Ta2O5 (tantalum oxide) in Cmmm, (010)-plane biaxial strain: +2.4% by DFT (LDA) => calculated smallest direct gap 2.409 eV [experiment: unstrained Ta2O5 (Amm2): band gap = 4.0 eV (powder, diffuse reflectance)]
PbSb2O6 in P-31m by DFT (r2SCAN) => static dielectric constant 16
ZnO, sheet by DFT-PBEsol => mean distance to the nearest neighbour 1.994 Å, height between the outermost atoms 0.000 Å, lattice constant a 2.820 Å, mean distance from the Zn site to its 4 nearest neighbours 1.994 Å
Zr3GeO8 in I-42m, +0.8% biaxial strain in the (001) plane by PET-OMat-S+D3(BJ) (machine-learned potential) => energy relative to the unstrained cell 2.042 meV/atom, mean in-plane stress, positive in tension 3.665 GPa
WSeTe in P-6m2, +1.5% biaxial strain in the (0001) plane, other dimensions held by PBE+D3(BJ) (remark: doubtful) => hole mass (harmonic mean over directions) 0.585 m_e
GeSiC2 in P3m1, -1% biaxial strain in the (0001) plane by hybrid DFT (HSE06) => calculated smallest direct gap 4.251 eV
SiGe in P3m1, uniaxial [11-20] strain of +3.6%, laterally clamped by PET-OMat-S (machine-learned potential) (remark: without LO-TO splitting) => highest zone-center phonon 451 cm-1 [experiment: Si0.5Ge0.5 (diamond-type random alloy, Fd-3m): highest zone-centre phonon = 490 cm⁻¹ (film, 300 K, Raman scattering)]
Au3Cu in Pm-3m, +1% biaxial strain in the (001) plane by EAM (force field) => energy relative to the unstrained cell 1.000 meV/atom, mean in-plane stress, positive in tension 0.989 GPa
ZrNbN2 in P-6m2, -1% biaxial strain in the (0001) plane by MACE-MPA-0 (machine-learned potential) => volume 11 Å³/atom
defect chalcopyrite In2ZnSe4 by DFT (r2SCAN) => density 5.277 g/cm³, mean distance to the nearest neighbour 2.512 Å, lattice constant a 5.749 Å, lattice constant c 11.63 Å, shortest distance from In to another atom 2.607 Å [experiment: density = 5.44 g/cm³ (defect chalcopyrite), a = 5.711, c = 11.42 Å (defect chalcopyrite, 298 K)]
TaGa3 in I4/mmm, at 6 GPa by DFT-PBE => lattice constant a 3.788 Å, lattice constant c 8.631 Å, density 10.46 g/cm³, mean distance to the nearest neighbour 2.679 Å, shortest distance from Ta to its first shell of neighbours 2.679 Å, longest distance from Ta to its first shell of neighbours 2.871 Å [experiment: TaGa3 (I4/mmm) at ambient pressure: a = 3.79, c = 8.94 Å (diffraction)]
GeC3O8 in C2 by DFT-PBEsol => electron effective mass 0.87 m_e
Mn3Co3Sn2 in P-4m2 by DFT-PBE => density of states within about 0.2 eV of the Fermi level 1.150 states/eV per atom, spin polarisation near the Fermi level -49.63 %, largest spin moment on one atom 2.834 μB
SbGa2BN4 in Cm, at a pressure of 5 GPa by DFT-PBEsol => volume 11 Å³/atom
CrSb in P63/mmc, at 7.5 GPa by DFT-PBEsol => density of states within about 0.2 eV of the Fermi level 0.559 states/eV per atom, mean Fermi velocity 4.449 10⁵ m/s, spin polarisation near the Fermi level 17.68 %, largest spin moment on one atom 2.553 μB [experiment: CrSb (NiAs type, P63/mmc) at ambient pressure: ordered moment = 2.8 μB (for Cr, neutron diffraction)]
Pb3ZrSn2O9 (lead zirconium tin oxide) in Cmmm by DFT (r2SCAN) => calculated band gap 3.1 eV